First-principles data

## rocksalt potassium bromide (Fm3̄m)
PBE+D3 results
bulk modulus K: 16 GPa
experiment: bulk modulus 15 GPa (adiabatic)

## UN (Fm-3m)
rVV10 results
mean atomic volume: 14.9 Å³ per atom
experiment: volume 14.62 Å³/atom (diffraction)

## triclinic K₂Mn(SO₄)₂·2H₂O (P1̄)
HSEsol results
theoretical band-gap energy: 5.71 eV

## tetragonal yttrium phosphate
BLYP results
remark: without LO-TO splitting
highest optical phonon frequency at Γ: 987 cm-1
experiment: highest zone-centre phonon 1056 cm⁻¹ (295 K, micro-Raman)

## tetragonal bismuth copper oxyselenide (P4/nmm)
RPBE results
lattice parameter a: 3.990 Å
c lattice constant: 9.242 Å
experiment: a = 3.93, c = 8.932 Å (293 K, neutron powder diffraction)

## Ca2Mg5Si8O22(OH)2 (C2/m)
r²SCAN0 results
remark: of the electrons alone, at long wavelengths
optical refractive index: 1.58
double refraction: 0.0260
experiment: refractive index 1.61 (tremolite, at 589 nm, mean index), size of the birefringence 0.0265 (tremolite, single crystal)

## orthorhombic CsYCdSe₃ (Cmcm), lattice parameters and atomic positions from r2SCAN+rVV10
B3LYP results
theoretical band-gap energy: 3.47 eV
experiment: optical gap 2.54 eV (for light along the 11.1 Å axis, at an unstated temperature, by optical absorption, on a single crystal)

## romarchite (tin monoxide)
vdW-DF3-opt2 results
lattice parameter a: 3.837 Å
c lattice constant: 4.846 Å
experiment: a = 3.796 Å (litharge type (B10))

## B2 TiRu
r²SCAN+D4 results
lattice parameter a: 3.061 Å
experiment: a = 3.07 Å (B2)

## ordered scheelite-type bismuth iron molybdate
r²SCAN+U results
E_f: -1.74 eV/atom

## CsCl-type HfRh
revPBE+D3 results
lattice parameter a: 3.231 Å
experiment: a = 3.227 Å (experimental value quoted from Pearson's Handbook)

## zincblende boron nitride
PBE0 results
remark: without LO-TO splitting
highest optical phonon frequency at Γ: 1082 cm-1
experiment: highest zone-centre phonon 1056 cm⁻¹ (zinc blende (cubic), Raman scattering)

## CaMn2O4 (Pbcm)
rVV10 results
theoretical band-gap energy: 1.54 eV

## orthorhombic TiPd martensite
MS2 results
E_f: -0.56 eV/atom

## alpha-manganese(II,III) oxide
LAK results
elastic tensor component C33: 159 GPa
elastic tensor component C44: 58.8 GPa
elastic tensor component C66: 31.3 GPa

## filled skutterudite CeRu₄Sb₁₂
r²SCANh results
mean atomic volume: 23.6 Å³ per atom

## cubic potassium zinc fluoride
r²SCAN+D4 results
elastic tensor component C33: 148 GPa
elastic tensor component C44: 37.1 GPa
elastic tensor component C66: 37.1 GPa
experiment: C44 38.1 GPa

## α-ferric oxide (R3̄c)
DFT (r2SCAN) results
lattice parameter a: 5.004 Å
c lattice constant: 13.752 Å
experiment: a = 5.035, c = 13.749 Å (α, 298 K)

## monoclinic sodium trititanate (P2₁/m)
DFT (LDA) results
remark: the highest polar mode's
long-wavelength transverse optical (TO) phonon frequency: 913 cm-1

## orthorhombic silver pyrovanadate (Pbca)
DFT (PBE) results
remark: it relaxed far from the starting structure
mean atomic volume: 15.8 Å³ per atom

## orthorhombic Cs₂HgSe₂ (Pbam)
vdW-DF2 results
lattice parameter a: 8.550 Å
lattice constant b: 10.650 Å
c lattice constant: 4.915 Å
experiment: a = 8.185, b = 10.33, c = 4.711 Å (single crystal, 100 K, single-crystal X-ray diffraction, on the paper's own axes)

## orthorhombic LuNi (Pnma)
revPBE+D3 results
E_f: -0.45 eV/atom
experiment: formation enthalpy -95 kJ/mol (give or take 0.023, by high-temperature direct synthesis calorimetry)

## stibnite antimony trisulfide (Pnma)
DFT (PBE) results
remark: without LO-TO splitting
highest optical phonon frequency at Γ: 330 cm-1

## orthorhombic CaBi₂ (Cmcm)
DFT (r2SCAN) results
E_f: -0.62 eV/atom

## rock-salt VN (Fm-3m)
vdW-DF3-opt2 results
lattice parameter a: 4.094 Å
experiment: a = 4.1 Å (fcc)

## wurtzite CdS (P63mc), on the r2SCAN+rVV10 structure
B3LYP results
theoretical band-gap energy: 2.47 eV
experiment: band gap 2.42 eV (wurtzite, at Γ)

## Ta2AlC MAX phase (P63/mmc)
DFT (LDA) results
elastic tensor component C33: 353 GPa
elastic tensor component C44: 166 GPa
elastic tensor component C66: 123 GPa

## B2 cobalt aluminide (Pm3̄m)
r²SCAN, Reuss's bound at 300 K results
bulk modulus K: 165 GPa
experiment: bulk modulus 162 GPa

## hexagonal rhenium tetraboride (P6₃/mmc)
DFT (PBEsol) results
G_iso: 234 GPa
polycrystalline Young's modulus E: 566 GPa
effective isotropic Poisson ratio: 0.209
elastic tensor component C11: 589 GPa
elastic tensor component C12: 136 GPa
elastic tensor component C13: 127 GPa

## tetragonal BiOCl (P4/nmm)
PBE0 results
remark: the highest of several in any direction
zone-centre longitudinal optic mode frequency: 556 cm-1

## monoclinic K₂Sn₂S₅ (C2/c)
BEEF-vdW results
lattice parameter a: 11.295 Å
lattice constant b: 7.962 Å
c lattice constant: 11.840 Å
β: 108.33 deg

## hexagonal cesium manganese bromide (P6₃/mmc)
rVV10 results
G_iso: 8.31 GPa
polycrystalline Young's modulus E: 21.8 GPa
effective isotropic Poisson ratio: 0.314
elastic tensor component C11: 35.3 GPa
elastic tensor component C12: 13.8 GPa
elastic tensor component C13: 8.9 GPa